* ordered In₀.₂Sc₀.₈N in I4/m, #87: GGA-PBEsol elastic constant C13 120.6 GPa, elastic constant C33 377.0 GPa, elastic constant C44 154.9 GPa
* C₂MoZr in P4/mmm, #123, on the lattice of TaMoC2: GGA-PBEsol density of states within about 0.2 eV of the Fermi level 0.385 states/eV per atom, mean Fermi velocity 6.718 10⁵ m/s, shear modulus (Hill average) 222.4 GPa, Young's modulus (Hill average) 557.3 GPa, elastic constant C11 651.1 GPa, elastic constant C12 344.9 GPa
* HfN₂V in P3m1, #156: optB86b-vdW (remark: doubtful: it includes the strain energy of another functional's geometry) energy of formation -1.55 eV per atom
* Al₂GaN₄Sc in P3m1, #156: GW (G₀W₀@PBE) calculated band gap 4.36 eV
* orthorhombic GeS in Pnma: rev-vdW-DF2 (remark: without LO-TO splitting) top optical phonon 314 cm⁻¹
* ZrO₂ (zirconium oxide) in P4₂/nmc, #137, +3.6% biaxial strain in the (001) plane: GGA-PBEsol volume 11.7 Å³ per atom [measured: unstrained ZrO2 (P42/nmc): volume 11.16 Å³/atom (diffraction)]
* GaAlWO6 in P-421m: GGA-PBE density 6.734 g/cm³, mean distance to the nearest neighbour 1.916 Å, lattice constant a 4.584 Å, lattice constant c 8.838 Å, mean distance from the W site to its 6 nearest neighbours 1.932 Å
* α-quartz silicon(IV) oxide, -3% biaxial strain in the (0001) plane, other dimensions held: HSE06 hybrid DFT calculated smallest direct gap 8.110 eV [measured: unstrained SiO2 (P42/mnm): optical gap 8.75 eV (single crystal, 290 K, optical absorption threshold)]